First-principles data

With HSE06, we obtain for BiCu2LaO2S2 [P4mm] a calculated minimum direct band gap of 1.459 eV, a G_VRH of 35.67 GPa, a VRH-averaged elastic modulus E of 93.88 GPa, a C11 of 172.6 GPa, a C12 of 54.29 GPa and a C13 of 55.83 GPa.

Calculations on Ca5SrSb3At3 [Cm] (under an applied pressure of 6 GPa) with TASK yield a calculated minimum direct band gap of 2.225 eV.

With EV93, we obtain for PdKRbC2 [P3m1] a calculated minimum direct band gap of 1.767 eV.

With PBEsol, we obtain for Mg2Cd2HgTe5 [R3m] (-3.6% biaxial strain in the (0001) plane) a calculated minimum direct band gap of 0.534 eV.

With vdW-DF3-opt1, we obtain for Au2Cs3I [P4/mmm] a calculated minimum direct band gap of 2.156 eV.

With evGW@r²SCAN, we obtain for HfSi5C6 [R3] (+1.5% (0001) biaxial strain) a calculated minimum direct band gap of 3.197 eV.

Calculations on TlInSeCl6 [I-4] (-2.4% uniaxial strain along [001], other dimensions held) with r²SCAN yield a calculated minimum direct band gap of 2.465 eV.

With LC-ωPBE, we obtain for MgTe [R3m] (under an applied pressure of 1 GPa) a calculated minimum direct band gap of 7.983 eV. As measured, MgTe (F-43m) at ambient pressure has a band gap of 3.6 eV.

Calculations on ordered YSc0.5Ga0.5N2 [Pmmm] with DD-r²SCANH yield a calculated minimum direct band gap of 1.541 eV.

With r²SCAN-L, we obtain for BiBaO2I [I4mm] a calculated minimum direct band gap of 2.372 eV.

With TASK, we obtain for Sr6S5Se [C2/m] (+0.75% (001) biaxial strain) a calculated minimum direct band gap of 4.313 eV.

Calculations on Al2InN3 [Imm2] (under biaxial strain of +3.6% in the (001) plane, other dimensions fixed) with HSE06 yield a calculated minimum direct band gap of 2.650 eV.

With r²SCANh, we obtain for PtS2 [P63mc] (+1.6% biaxial strain in the (0001) plane) a calculated minimum direct band gap of 1.716 eV.

Calculations on Li4AuBr5 [R3m] with B3PW91 yield a calculated minimum direct band gap of 2.915 eV.

Calculations on ordered Ga0.4Al0.6As [Cm] (uniaxial [100] strain of -1.6%) with HSE06 yield a calculated minimum direct band gap of 2.124 eV, a ΔE vs. the undeformed cell of 2.474 meV per atom and a longitudinal stress in uniaxial tension (+) or compression (−) of -2.161 GPa.

Calculations on Zn5CaO6 [P31m] with mBJ yield a calculated minimum direct band gap of 3.126 eV.

Calculations on ordered Na0.5Li0.5InTe2 [I-4] with HSE06 yield a calculated minimum direct band gap of 2.190 eV.

With HISS, we obtain for HfY2MgO6 [R-3] a calculated minimum direct band gap of 6.941 eV.

With LDA, we obtain for Y2O2BrI [P4mm] (+6.75% shear strain between [110] and [001]) a calculated minimum direct band gap of 3.471 eV.

With HSE06, we obtain for Ga2SSe2 [I41md] a calculated minimum direct band gap of 2.844 eV.

Calculations on Al3In3Sb2As4 [P3m1] (-3% (11-20) biaxial strain) with GLLB-SC yield a calculated minimum direct band gap of 0.643 eV.

With HSE12s, we obtain for ZnCuAs [P63mc] (remark: doubtful) a calculated minimum direct band gap of 0.259 eV.

With HSE06, we obtain for ordered BeMgS0.5Te1.5 [P-4m2] a calculated minimum direct band gap of 2.649 eV.

With mTASK, we obtain for ordered Ga0.4Al0.6P0.4Sb0.6 [R3m] a calculated minimum direct band gap of 1.833 eV.

Calculations on Ti2ScKO6 [Imm2] with HSE06 yield a calculated minimum direct band gap of 3.927 eV and a hole effective mass (harmonic mean over directions) of 0.935 mₑ.

With AM05, we obtain for HgAcO6I [P312] (+1.5% (0001) biaxial strain) a calculated minimum direct band gap of 1.554 eV.

With PBEsol, we obtain for monoclinic Cu2GeS3 [Cc] (+1% biaxial strain in the (010) plane) (remark: doubtful: the gap is so narrow that the bands may be crossed or inverted) a calculated minimum direct band gap of 0.173 eV. In experiments on unstrained Cu2GeS3 (Cc), the band gap is 1.59 eV (exciton photoluminescence).

Calculations on ordered Al0.5In0.5GaNAs [Pm] (+3% (001) biaxial strain) with HSE06 yield a calculated minimum direct band gap of 0.568 eV, a ΔE vs. the undeformed cell of 19.99 meV per atom and a mean biaxial stress (tension positive) of 6.018 GPa.

Calculations on HfCs2Cl4Br2 [C2/m] with HSE06 yield a calculated minimum direct band gap of 5.014 eV.

Calculations on emplectite (BiCuS2) with r²SCAN yield a calculated minimum direct band gap of 0.880 eV. Experimentally, it has a band gap of 1.65 eV.

Calculations on Cu2SiSe2Te [Imm2] (at the lattice parameters of Cu2GeSe2Te) with HSE06 yield a calculated minimum direct band gap of 1.036 eV.

Calculations on ordered AlP0.5As0.5 [C2/m] with TM yield a calculated minimum direct band gap of 0.607 eV.